Calculated properties

Ga3Al2N4Sb (Cm), (001) biaxial strain, ε = +2%
functional: DFT (PBEsol)
remark: doubtful
energy relative to the unstrained structure: 6.582 meV/atom

Ru5Mo3 (P4/mmm)
functional: HSE06 hybrid DFT
remark: doubtful: the cell is unstable against strain in DFT
VRH shear modulus G: 60.70 GPa
E_VRH: 170.2 GPa
stiffness matrix element C11: 356.6 GPa
stiffness matrix element C12: 353.1 GPa
stiffness matrix element C13: 205.9 GPa
stiffness matrix element C33: 376.9 GPa

SnTe (Pm-3m), at 8 GPa
functional: HSEsol
computed VBM–CBM gap: 0.00 eV
lab value: SnTe (Fm-3m) at ambient pressure: band gap 0.2 eV

Ca8Zn6CdSn (Cmmm)
functional: optPBE-vdW
remark: doubtful: it includes the strain energy of another functional's geometry
ΔEf: -0.39 eV atom⁻¹

Sc2AgZn (Pmma)
functional: r2SCAN meta-GGA
volume: 19.3 Å3/atom

ZnHg2STe2 (P3m1)
functional: DFT (PBEsol)
lowest optical phonon frequency at Γ (imaginary shown as negative): 17.11 1/cm

NiPdAuZn3 (I4/mmm), under biaxial strain of +1.5% in the (110) plane, other dimensions fixed
functional: HSEsol
computed VBM–CBM gap: 0.00 eV

Zn7HgSe7Te (P3m1), +2% [0001] uniaxial strain, lateral dimensions fixed
functional: DFT-LDA
computed VBM–CBM gap: 0.00 eV

Sc8AsP3Te4 (R-3m), using the Sc8AsP3Se4 cell parameters
functional: MS0
DOS within ~0.4 eV of EF: 0.355 states/eV per atom

MgGa6Al (P4/mmm)
functional: PET-OMat-S (machine-learned potential)
stiffness matrix element C44: 5.61 GPa
isotropic Poisson ratio (VRH): 0.425
longitudinal sound velocity vl (polycrystalline): 3.280 km/s
vt (polycrystal): 1.186 km/s
Debye temperature derived from elastic moduli: 151.6 K

NaCrO2 (C2/m), using the InCrO2 cell parameters
functional: DFT (PBEsol)
average nearest-neighbor distance ⟨dNN⟩: 2.060 angstrom
average Na-site bond length (2 nearest neighbors): 2.234 angstrom

KTlC2O6 (R-3)
functional: WC
remark: doubtful
electron band mass: 1.03 m_e